DFT results

At the PET-OMat-S (machine-learned potential) level, Al2Ru3Ta (Cmmm, orthorhombic) shows a formation energy from the elements of -0.68 eV atom⁻¹.

According to mBEEF, KLiAl2Si2 (P4mm) has a formation energy from the elements of -0.15 eV atom⁻¹.

At the SevenNet-0 (machine-learned potential) level, TiNaKF6 (P312, trigonal) shows a formation energy from the elements of -3.22 eV atom⁻¹.

According to optB86b-vdW, AlIn5N6 (P-4m2, tetragonal) (remark: doubtful: it includes the strain energy of another functional's geometry) has a formation energy from the elements of -0.25 eV atom⁻¹.

At the MACE-MPA-0 (machine-learned potential) level, CaSe3 (Aea2) shows a formation energy from the elements of -0.87 eV atom⁻¹.

At the PET-OMat-S (machine-learned potential) level, rucklidgeite (PbBi2Te4) (R-3m) (remark: doubtful: it includes the strain energy of another functional's geometry) shows a formation energy from the elements of -0.27 eV atom⁻¹. Experimentally, PbBi2Te4 (R-3m) has a formation enthalpy of -168.5 kJ/mol (298 K).

According to rev-vdW-DF2, CdCa2As2 (Cmc21, orthorhombic) has a formation energy from the elements of -0.94 eV atom⁻¹.

At the HSE06 level, ordered Sn0.25Si0.25Ge0.5 (Pm, monoclinic) shows a formation energy from the elements of 0.09 eV atom⁻¹.

At the r²SCAN level, InNaAs2O7 (C2, monoclinic) shows a formation energy from the elements of -1.64 eV atom⁻¹.

According to HSE06, Al4PdRu3 (Pmmm, orthorhombic) (remark: doubtful: it includes the strain energy of another functional's geometry) has a formation energy from the elements of -0.99 eV atom⁻¹.

According to r2SCAN+SOC, ordered In0.25Ga0.75Sb0.25As0.75 (Amm2, orthorhombic) (remark: doubtful: it includes the strain energy of another functional's geometry) has a formation energy from the elements of -0.37 eV atom⁻¹.

According to r2SCAN+D3(BJ), ordered Hf0.5Ti0.5Te3 (Pm, monoclinic) has a formation energy from the elements of -0.65 eV atom⁻¹.

According to PET-OMat-S (machine-learned potential), Pd3CoNb2 (C2, monoclinic) has a formation energy from the elements of -0.26 eV atom⁻¹.

According to HSE06, GaZr2 (I4/mmm, tetragonal) (remark: doubtful: it includes the strain energy of another functional's geometry) has a formation energy from the elements of -0.38 eV atom⁻¹. In experiments on GaZr2 (I4/mcm), the formation enthalpy is -160 kJ/mol, or -0.553 eV per atom (give or take 0.022, by direct synthesis calorimetry).

According to rev-vdW-DF2, GeSSe (Pmn21, orthorhombic) (remark: doubtful: it includes the strain energy of another functional's geometry) has a formation energy from the elements of -0.23 eV atom⁻¹.

At the HSE06 level, Ga2Cu2YLa (P-3m1, trigonal) shows a formation energy from the elements of -0.54 eV atom⁻¹.

At the SevenNet-0 (machine-learned potential) level, Ga2Al3P4As (Imm2) shows a formation energy from the elements of -0.53 eV atom⁻¹.

According to MS-B86bl, ScLaSe2 (P4/mmm, tetragonal) has a formation energy from the elements of -1.66 eV atom⁻¹.

According to r2SCAN+SOC, Hf2RhZn (P4/mmm) has a formation energy from the elements of -0.55 eV atom⁻¹.

According to r2SCAN+D3(BJ), Zr2HfS6 (P-31m, trigonal) has a formation energy from the elements of -1.89 eV atom⁻¹.

According to OFR2, Nb5Ru (P4/mmm) has a formation energy from the elements of -0.14 eV atom⁻¹.

At the LDA+SOC level, SnCuAuZr (Pmmm, orthorhombic) (remark: doubtful: it includes the strain energy of another functional's geometry) shows a formation energy from the elements of -0.35 eV atom⁻¹.

According to HSE06, NiSc2InMg (Cmcm, orthorhombic) has a formation energy from the elements of -0.38 eV atom⁻¹.

According to LDA, AlGa2As2Sb5 (R3m, rhombohedral) has a formation energy from the elements of 0.06 eV atom⁻¹.

According to r2SCAN+rVV10, Zn3AuBa (I4mm, tetragonal) has a formation energy from the elements of -0.36 eV atom⁻¹.

At the HSE06 level, In2LuLa5N2 (I4/mmm, tetragonal) shows a formation energy from the elements of -0.98 eV atom⁻¹.

According to r2SCAN+SOC, Ir2Nb (I4/mmm, tetragonal) has a formation energy from the elements of -0.22 eV atom⁻¹.

According to r²SCAN, LiNiRhTa (I-4m2, tetragonal) has a formation energy from the elements of -0.29 eV atom⁻¹.

At the r²SCAN level, Nb6AgNaO16 (C2, monoclinic) shows a formation energy from the elements of -2.70 eV atom⁻¹.

According to PBEsol+D3(BJ), magnesium indate (P21/m, monoclinic) has a formation energy from the elements of -1.96 eV atom⁻¹.

According to r²SCAN, VGeAs (I4mm, tetragonal) has a formation energy from the elements of -0.15 eV atom⁻¹.

According to optB86b-vdW, GaAu3Sr2 (Pmm2, orthorhombic) (remark: doubtful: it includes the strain energy of another functional's geometry) has a formation energy from the elements of -0.71 eV atom⁻¹.